Computed values

With MACE-MPA-0 (machine-learned potential), we obtain for MgCd2Zn3O6 (Cm) a volume of 13.8 Å^3/atom.
In the lab, ZnS (8-layer polytype, P63mc) shows a volume of 19.71 Å³/atom (diffraction). Calculations on rocksalt zinc sulphide with optB88-vdW yield a volume of 16.8 Å^3/atom.
Calculations on Mg3Al2O6 (R3m) (pressure: 4 GPa) with rigid-ion Morse (force field) yield a volume of 10.2 Å^3/atom.
With PBE, we obtain for Sn3Si4C5Ge2 (Cm) (pressure: 3 GPa) a volume of 15.1 Å^3/atom.
As measured, BaMg2Sb2 (P-3m1) has a volume of 31.92 Å³/atom (diffraction). Calculations on BaMg2Sb2 (P-3m1) with RPBE yield a volume of 34.2 Å^3/atom.
With r2SCAN, we obtain for PNbO4 (Cmmm) a volume of 9.5 Å^3/atom.
Calculations on ordered HfSi0.5Ge0.5 (Pmma) with PBEsol yield a volume of 19.9 Å^3/atom.
Calculations on Ti4Nb2CN (P-3m1) with PET-OMat-S (machine-learned potential) yield a volume of 14.3 Å^3/atom.
Calculations on ordered WS0.75Se1.25 (P3m1) (ε_biax = +2% in the (0001) plane) with r2SCAN+D3(BJ) yield a volume of 20.2 Å^3/atom.
Calculations on Pt3GeO4 (Cm) with rev-vdW-DF2 yield a volume of 13.4 Å^3/atom.
Experimentally, BN (F-43m) has a volume of 5.91 Å³/atom (diffraction). With PBE+D3(BJ)-ATM, we obtain for wurtzite boron nitride a volume of 5.9 Å^3/atom.
Calculations on zinc silicon nitride (P3m1) with PET-OMat-S (machine-learned potential) yield a volume of 10.8 Å^3/atom.